{"compound": "Ga2S2Te", "space_group": "Immm", "method": "DFT-PBEsol", "enthalpy of formation [eV per atom]": -0.35}
{"compound": "SnPtO4", "space_group": "Cmmm", "system": "-1.5% biaxial strain in the (100) plane", "method": "HSEsol", "calculated direct band gap [eV]": 1.638, "E_strained − E_unstrained [meV/atom]": 10.77, "average in-plane normal stress (+ tensile, − compressive) [GPa]": -10.71}
{"compound": "Cd5Hg3Se6Te2", "space_group": "R3m", "system": "+0.75% uniaxial strain along [1-100]", "method": "DFT-r2SCAN", "mean atomic volume [A^3/atom]": 30.7}
{"compound": "Cs2ZnCdAs2 (cesium zinc cadmium arsenide)", "space_group": "P-4m2", "method": "DFT-HSE06", "length of lattice vector a [Å]": 4.554, "cell parameter along the c axis [Å]": 8.932, "ρ [g/cc]": 5.319, "average nearest-neighbour interatomic distance [Å]": 3.012}
{"compound": "1T-Li2NiO2", "system": "all spins aligned parallel", "method": "DFT-PBEsol", "length of lattice vector a [Å]": 3.104, "cell parameter along the c axis [Å]": 4.932, "ρ [g/cc]": 4.220, "average nearest-neighbour interatomic distance [Å]": 1.935, "expt.": "Li2NiO2 (P-3m1): a = 3.095, c = 5.07 Å (powder neutron diffraction)"}
{"compound": "tellurium(VI) fluoride", "space_group": "Im-3m", "system": "at p = 6 GPa", "method": "vdW-DF", "remark": "without LO-TO splitting", "ω_max(Γ) [cm-1]": 664}
{"compound": "NaGaTe2", "space_group": "I4/mcm", "method": "DFT-r2SCAN", "C33 [GPa]": 76.17, "C44 [GPa]": 10.62, "VRH Poisson's ratio": 0.363}
{"compound": "intermetallic V2IrRh", "space_group": "Cmmm", "system": "applied [100]–[001] shear of +3.6%", "method": "v2-sregTM", "mean density of states in a window of roughly ±0.2 eV centred on EF [states/eV per atom]": 0.628}
{"compound": "P2-sodium cobalt oxide", "space_group": "P63/mmc", "method": "DFT-PBEsol", "Hill shear modulus [GPa]": 85.46, "VRH Young's modulus [GPa]": 216.0, "C11 [GPa]": 322.1, "C12 [GPa]": 100.9, "C13 [GPa]": 75.87}
{"compound": "Hf3Ti2C2N3", "space_group": "R3m", "method": "MACE-MPA-0 (machine-learned potential)", "remark": "without LO-TO splitting", "ω_max(Γ) [cm-1]": 564}
{"compound": "intermetallic MnPt2", "space_group": "C2/m", "method": "DFT-PBEsol", "enthalpy of formation [eV per atom]": -0.33}
{"compound": "intermetallic MnPt6In", "space_group": "P4/mmm", "system": "applied [110]–[001] shear of +5.4%", "method": "SCAN", "spectral reflectance at 589 nm [%]": 60.22, "RI at 589 nm": 3.599, "k at 589 nm": 3.877, "RI at 193 nm": 1.702, "k at 193 nm": 1.628}
{"compound": "barium hexafluoroiridate(IV)", "space_group": "R-3m", "method": "DFT-PBEsol", "enthalpy of formation [eV per atom]": -2.45}
{"compound": "MoW3S7Te", "space_group": "P3m1", "method": "HSE06+D3(BJ)", "mean atomic volume [A^3/atom]": 17.4}
{"compound": "ordered CoGa0.8Al0.2", "space_group": "P4/mmm", "system": "+1.5% [110] uniaxial strain, lateral dimensions fixed", "method": "MS-B86bl", "remark": "doubtful: the average over energy may be far from the value at the Fermi level itself, and can even change the other way", "mean density of states in a window of roughly ±0.2 eV centred on EF [states/eV per atom]": 0.582}
{"compound": "Lu2BiO2 (lutetium bismuth oxide)", "space_group": "I4/mmm", "method": "DFT-HSE06", "mean density of states in a window of roughly ±0.2 eV centred on EF [states/eV per atom]": 0.092}
{"compound": "RbLuO2 (rubidium lutetium oxide)", "space_group": "R-3m", "system": "at the lattice parameters of RbScO2", "method": "DFT-PBEsol", "εs": 12.5}
{"compound": "CdPbBiSb (cadmium lead bismuth antimonide)", "space_group": "I212121", "method": "DFT-r2SCAN", "enthalpy of formation [eV per atom]": 0.04}
{"compound": "intermetallic Au3Ag", "space_group": "Pmm2", "method": "DFT-HSE06", "mean atomic volume [A^3/atom]": 17.6}
{"compound": "In4Al3As4P3", "space_group": "R3m", "system": "at 1.5 GPa", "method": "SCAN", "calculated band gap Eg [eV]": 0.88}
{"compound": "intermetallic FeRh4AgGa2", "space_group": "P4/mmm", "method": "PBEsol+SOC", "mean density of states in a window of roughly ±0.2 eV centred on EF [states/eV per atom]": 0.513, "largest local magnetic moment (spin contribution) [Bohr magnetons]": 3.164, "magnitude of the largest atomic orbital magnetic moment [Bohr magnetons]": 0.066}
{"compound": "Ga3B5N5P3", "space_group": "P3m1", "system": "on the lattice of Al3B5N5P3", "method": "rev-vdW-DF2", "mean density of states in a window of roughly ±0.4 eV centred on EF [states/eV per atom]": 0.280}
{"compound": "intermetallic Pd3Co2In2", "space_group": "C2/m", "system": "(100) biaxial strain, ε∥ = +3%, ε⊥ = 0", "method": "PET-OMat-S (machine-learned potential)", "E_strained − E_unstrained [meV/atom]": 21.83, "average in-plane normal stress (+ tensile, − compressive) [GPa]": 6.867}
{"compound": "KMg4PAs2", "space_group": "P4/mmm", "method": "TASK", "hole conductivity effective mass (directional harmonic mean) [m_e]": 0.701}
{"compound": "NaBa4Ta3O12 (sodium barium tantalum oxide)", "space_group": "Im-3m", "system": "applied [110]–[001] shear of +4.5%", "method": "HSEsol+SOC", "calculated band gap Eg [eV]": 4.34}
{"compound": "Ge3Sn8C", "space_group": "P3m1", "system": "(0001) in-plane biaxial strain of +1.5%", "method": "DFT-r2SCAN", "mean atomic volume [A^3/atom]": 29.5}
{"compound": "intermetallic AuNiSn", "space_group": "P-62m", "system": "(11-20) in-plane biaxial strain of -0.8%", "method": "DFT-r2SCAN", "mean density of states in a window of roughly ±0.2 eV centred on EF [states/eV per atom]": 0.528, "E_strained − E_unstrained [meV/atom]": -0.076, "average in-plane normal stress (+ tensile, − compressive) [GPa]": 0.038}
{"compound": "C6H8N2O2S", "space_group": "P21/c", "method": "vdW-DF-C09", "calculated band gap Eg [eV]": 3.09}
{"compound": "ScPd6Si2 (scandium palladium silicide)", "space_group": "P-62m", "method": "DFT-HSE06", "mean atomic volume [A^3/atom]": 14.9}
{"compound": "B6P3BiSb2", "space_group": "P3m1", "method": "WC", "mean density of states in a window of roughly ±0.4 eV centred on EF [states/eV per atom]": 0.061}
{"compound": "disodium disulfide", "space_group": "Cmce", "system": "applied [100]–[010] shear of +1.5%", "method": "DFT-HSE06", "average nearest-neighbour interatomic distance [Å]": 2.448, "minimum first-shell distance around S [Å]": 2.116, "longest S bond length in the first coordination shell [Å]": 2.116}
{"compound": "C4H5ClN2O4", "space_group": "P21/c", "system": "at p = 4.5 GPa", "method": "r²SCAN+rVV10", "remark": "doubtful", "hole conductivity effective mass (directional harmonic mean) [m_e]": 5.592}